Simulation summary

Task: estimate the r2SCAN result for rock-salt CaO (Fm-3m).
Answer: average linear thermal expansion coefficient at 300 K 11.6 ppm/°C, average linear CTE (300–1000 K) 13.0 ppm/°C, mean linear CTE at 300 K (full QHA) 12.2 ppm/°C, Grüneisen parameter γ at 300 K 1.57, thermal pressure slope αV·KT at 300 K 3.9 MPa/K and ΔVZP/V_static 0.83 % of volume
In the lab, it shows a linear thermal expansion coefficient of 12.6 10⁻⁶/K (cubic) and a Grüneisen parameter of 1.35 (300 K).

Q: What does r2SCAN give for α-boron?
A: The average linear thermal expansion coefficient at 300 K is 3.6 ppm/°C, the average linear CTE (300–1000 K) is 6.4 ppm/°C, the mean linear CTE at 300 K (full QHA) is 3.6 ppm/°C, the Grüneisen parameter γ at 300 K is 0.89, the thermal pressure slope αV·KT at 300 K is 2.2 MPa/K and the ΔVZP/V_static is 1.28 % of volume.
In experiments on B (β, R-3m), the linear thermal expansion coefficient is 5 10⁻⁶/K (273 to 373 K) and the Grüneisen parameter is 1 (high-temperature limit, thermal expansion data).

Q: What does r2SCAN give for zinc-blende AlAs (F-43m)?
A: The average linear thermal expansion coefficient at 300 K is 4.5 ppm/°C, the average linear CTE (300–1000 K) is 5.3 ppm/°C, the mean linear CTE at 300 K (full QHA) is 4.6 ppm/°C, the Grüneisen parameter γ at 300 K is 0.63, the thermal pressure slope αV·KT at 300 K is 1.0 MPa/K and the ΔVZP/V_static is 0.43 % of volume.
When it is measured, the linear thermal expansion coefficient is 5.2 10⁻⁶/K (300 K) and the Grüneisen parameter is 0.66 (high-temperature value, thermal expansion).

Task: estimate the r2SCAN result for Hf5BN4 (I4/m).
Answer: average linear thermal expansion coefficient at 300 K 6.5 ppm/°C, average linear CTE (300–1000 K) 7.5 ppm/°C, mean linear CTE at 300 K (full QHA) 6.7 ppm/°C, Grüneisen parameter γ at 300 K 1.77, thermal pressure slope αV·KT at 300 K 4.8 MPa/K and ΔVZP/V_static 0.53 % of volume

Task: estimate the r2SCAN result for magnesium aluminum oxide spinel (Fd-3m, No. 227).
Answer: average linear thermal expansion coefficient at 300 K 5.7 ppm/°C, average linear CTE (300–1000 K) 7.8 ppm/°C, mean linear CTE at 300 K (full QHA) 5.8 ppm/°C, Grüneisen parameter γ at 300 K 1.15, thermal pressure slope αV·KT at 300 K 3.3 MPa/K and ΔVZP/V_static 0.95 % of volume
When it is measured, the linear thermal expansion coefficient is 7.6 10⁻⁶/K (cubic, 298 K) and the Grüneisen parameter is 1.403 (spinel, single crystal, 298 K, thermodynamic, with Hill average bulk modulus).

Task: estimate the r2SCAN result for RuTaSb (F-43m, No. 216).
Answer: average linear thermal expansion coefficient at 300 K 5.7 ppm/°C, average linear CTE (300–1000 K) 6.0 ppm/°C, mean linear CTE at 300 K (full QHA) 5.9 ppm/°C, Grüneisen parameter γ at 300 K 1.63, thermal pressure slope αV·KT at 300 K 3.3 MPa/K and ΔVZP/V_static 0.23 % of volume

Q: What does r2SCAN give for BaHfB2O6 (R-3c, No. 167)?
A: The average linear thermal expansion coefficient at 300 K is 4.7 ppm/°C, the average linear CTE (300–1000 K) is 5.7 ppm/°C, the mean linear CTE at 300 K (full QHA) is 4.8 ppm/°C, the Grüneisen parameter γ at 300 K is 0.58, the thermal pressure slope αV·KT at 300 K is 1.2 MPa/K and the ΔVZP/V_static is 0.60 % of volume.

Q: What does r2SCAN give for CuAu-ordered GaAlAs2 (P-4m2)?
A: The average linear thermal expansion coefficient at 300 K is 5.4 ppm/°C, the average linear CTE (300–1000 K) is 6.1 ppm/°C, the mean linear CTE at 300 K (full QHA) is 5.6 ppm/°C, the Grüneisen parameter γ at 300 K is 0.73, the thermal pressure slope αV·KT at 300 K is 1.2 MPa/K and the ΔVZP/V_static is 0.40 % of volume.

Task: estimate the r2SCAN result for Zr3Gd4O12 (P-1, No. 2).
Answer: average linear thermal expansion coefficient at 300 K 6.7 ppm/°C, average linear CTE (300–1000 K) 7.8 ppm/°C, mean linear CTE at 300 K (full QHA) 6.9 ppm/°C, Grüneisen parameter γ at 300 K 1.35, thermal pressure slope αV·KT at 300 K 3.2 MPa/K and ΔVZP/V_static 0.59 % of volume

Q: What does r2SCAN give for C49 HfSi2 (Cmcm)?
A: The average linear thermal expansion coefficient at 300 K is 8.7 ppm/°C, the average linear CTE (300–1000 K) is 9.5 ppm/°C, the mean linear CTE at 300 K (full QHA) is 9.0 ppm/°C, the electronic contribution to the thermal expansion coefficient is 0.1 ppm/°C, the Grüneisen parameter γ at 300 K is 1.49 and the thermal pressure slope αV·KT at 300 K is 3.4 MPa/K.
When HfSi2 (Cmcm) is measured, the linear thermal expansion coefficient is 8.6 10⁻⁶/K (298 K).

Q: What does r2SCAN give for Mg2Si (Fm-3m)?
A: The average linear thermal expansion coefficient at 300 K is 13.8 ppm/°C, the average linear CTE (300–1000 K) is 14.9 ppm/°C, the mean linear CTE at 300 K (full QHA) is 14.5 ppm/°C, the Grüneisen parameter γ at 300 K is 1.34, the thermal pressure slope αV·KT at 300 K is 2.3 MPa/K and the ΔVZP/V_static is 0.79 % of volume.
Measurements on Mg2Si (Fm-3m) find a linear thermal expansion coefficient of 14.8 10⁻⁶/K (CaF2 type) and a Grüneisen parameter of 1.17 (polycrystal, 295 K, macroscopic value from thermal expansion and calorimetry).

Task: estimate the r2SCAN result for Mo3Te4 (R-3, No. 148).
Answer: average linear thermal expansion coefficient at 300 K 8.9 ppm/°C, average linear CTE (300–1000 K) 8.7 ppm/°C, mean linear CTE at 300 K (full QHA) 9.4 ppm/°C, electronic contribution to the thermal expansion coefficient -0.3 ppm/°C, Grüneisen parameter γ at 300 K 0.63 and thermal pressure slope αV·KT at 300 K 0.96 MPa/K